Simulation summary

| compound | space group | case | theory | remark | result | expt. |
|---|---|---|---|---|---|---|
| ordered ZrGe₀.₅Si₀.₅O₄ | Cmm2 | - | r²SCAN+rVV10 | - | calculated E_g 2.97 eV | - |
| CaMgFe₄O₈ | R3m | - | rigid-ion Morse (force field) | - | bulk modulus K 174 GPa | - |
| rhombohedral BaBiO₃ | - | - | PBEsol | doubtful: the gap is so narrow that the bands may be crossed or inverted | calculated E_g 0.02 eV | - |
| Li₂S | Fm-3m | P = 4 GPa | HSE06 | - | calculated E_g^dir 5.896 eV | - |
| Nb3CrN4 | Imm2 | -0.5% biaxial strain in the (010) plane | CHGNet 0.3.0 (machine-learned potential) | - | energy relative to the unstrained structure 0.739 meV per atom; mean biaxial stress (tension positive) -2.347 GPa | - |
| lanarkite-type Pb₂MoO₅ | - | - | r²SCAN | - | cell volume per atom 17.5 Å³/atom | volume = 17.19 Å³/atom (293 K, diffraction) |
| TeSiO₄ | Cmmm | in the TeGeO₄ lattice | LDA+U | - | calculated E_g 0.47 eV | - |
| GeSb₂Se₂Te₂ | R-3m | - | PBEsol | - | cell volume per atom 26.3 Å³/atom | - |